Simulation summary

rock-salt CrN in No. 225 | HSEsol | theoretical bandgap energy 1.3 eV
C15 YFe₂ in No. 227 | GGA-PBEsol | local spin moment on Y 0.26 μ_B | local spin moment on Fe 1.71 μ_B [lab value: ordered moment 1.77 μB (cubic, for Fe, from net magnetization and neutron Y moment)]
YCd₄O(BO₃)₃ in No. 8 | HSE | unit cell dimension a 7.925 Å | b 15.756 Å | c-axis lattice parameter 3.495 Å
marcasite FeTe₂ in No. 58 | r2SCAN+rVV10, corrected for spin-orbit coupling | ΔHf -0.1 eV/atom [lab value: formation enthalpy -17.2 kcal/mol (298 K)]
tantalum germanide Ta₅Ge₃ in No. 140 | GGA-PBEsol | atomic volume 16 Å³ per atom
cotunnite-type SrH₂ in No. 62 | BEEF-vdW, with its ensemble's spread | ΔHf -0.6 eV/atom [lab value: formation enthalpy -42.3 kcal/mol (distorted PbCl2 type)]
half-Heusler MnNiSb in F-43m | RPBE | ΔHf -0.2 eV/atom
malayaite (CaSnSiO₅) | GGA-PBEsol | theoretical smallest valence-to-conduction band separation at the same k-point 3.49 eV
chalcopyrite MnGeP₂, at the r²SCAN equilibrium geometry | r2SCANh | theoretical bandgap energy 1.8 eV
thenardite-type Cd₂SiO₄ | SCAN | atomic volume 12 Å³ per atom
vacancy-ordered double perovskite Cs₂SnBr₆ | r²SCAN | unit cell dimension a 10.981 Å [lab value: a = 10.77 Å (powder, diffraction)]
Ca₂Mg₅Si₈O₂₂(OH)₂ in No. 12 | PBE+D3 | atomic volume 11 Å³ per atom [lab value: volume 11.04 Å³/atom (diffraction)]
barium strontium titanium oxide BaSrTi₂O₆ in No. 225 | rVV10 | unit cell dimension a 7.985 Å
AlB2-type HfB2 in P6/mmm | revPBE+D3 | elastic stiffness coefficient c33 469 GPa | elastic stiffness coefficient c44 287 GPa | elastic stiffness coefficient c66 288 GPa
blythite (Mn₅Si₃O₁₂) | LAK | net magnetic moment μ 1.1 Bohr magnetons per atom
In4Te3 in Pnnm | revPBE | theoretical bandgap energy 0.1 eV [lab value: band gap 0.46 eV]
Y-211 (BaY₂CuO₅) | PBE+D3 | unit cell dimension a 12.149 Å | b 5.657 Å | c-axis lattice parameter 7.152 Å [lab value: a = 12.188, b = 5.662, c = 7.132 Å (diffraction, on the paper's own axes)]
forsterite (Mg₂SiO₄) | revPBE | atomic volume 11 Å³ per atom [lab value: volume 10.37 Å³/atom (295 K, diffraction)]
uranium silicide U₃Si in No. 140 | revPBE+D3 | net magnetic moment μ 0.0 Bohr magnetons per atom
C15 LaRu₂ | r2SCAN+D3 | net magnetic moment μ 0.1 Bohr magnetons per atom
zero-dimensional perovskite Cs₄PbBr₆ in No. 167, geometry: r2SCAN-rVV10 | LC-ωPBE | theoretical bandgap energy 9.4 eV [lab value: optical gap 3.9 eV (Pb2+ A-band transition energy)]
CeRu4P12 in Im-3 | r2SCAN+rVV10 | ΔHf -0.8 eV/atom
Bi₄Ge₃O₁₂ in No. 220 | r2SCAN+D3 | ε∞ 4.24 [lab value: electronic permittivity 4.33 (at room temperature, by infrared reflectivity, on a single crystal)]
γ-CuBr in No. 216 | PBE0 | theoretical bandgap energy 2.8 eV [lab value: band gap 3.08 eV (γ, cubic, direct, at low temperature)]